When AgNdSb$_2$ (space group P4/nmm) (wavelength: 633, thickness: 10) is calculated with r2SCAN+rVV10, the b* is 1, the chroma in the L*a*b* color space is 1, the solar absorptance α$_s$ (flat surface) is 47 %, the visible light transmittance of a film 10 nm thick is 29 %, the hyperbolic bandwidth is 0.52 eV and the reflectivity difference ΔR between polarisations at λ = 633 nm is 2 points. We ran HSE06 on RbReO4 (space group I41/amd) and found that its calculated minimum vertical gap between the valence and conduction bands is 5.74 eV. We ran r2SCAN+rVV10 on CRh$_5$RuSc$_2$ (space group I4mm) and found that its net magnetic moment μ is 0.00 μB/atom. We ran PBE on AsLi$_2$Rh (space group F$\bar{4}$3m) and found that its net magnetic moment μ is 0.00 μB/atom. We ran linear response in PBEsol on NbTa$_2$ (space group I4/mmm) and found that its electron-phonon coupling constant λ is 0.99. When gersdorffite-P213 (nickel sulfarsenide) is calculated with r2SCAN, for the best-conducting or the mean polarisation, the energy ħω_pl of the lowest plasma resonance (highest-conductivity or mean polarisation) is 6.71 eV. As measured, Cd2Sm (P-3m1) has a volume of 24.75 Å³/atom (diffraction). We ran r2SCAN on Cd$_2$Sm (space group P6/mmm) and found that its mean atomic volume is 25.1 Å^3/atom. We ran DD-r2SCANH with spin-orbit coupling on ClO$_2$SbSr (space group Cmcm) and found that its calculated band-gap energy is 5.30 eV. We ran r2SCAN+rVV10 on La$_3$Tl$_5$ (space group Cmcm) and found that its calculated band-gap energy is 0.00 eV. When Ba2ZnO2I2 (space group C2/m) is calculated with r2SCAN+rVV10, the mean atomic volume is 27.2 Å^3/atom. We ran r2SCAN on calcium phosphorofluoridate (space group C2/m) and found that its enthalpy of formation is -3.06 eV/atom. When silver bismuth disulfide (space group C2/m) is calculated with HSE06, the calculated minimum vertical gap between the valence and conduction bands is 1.67 eV.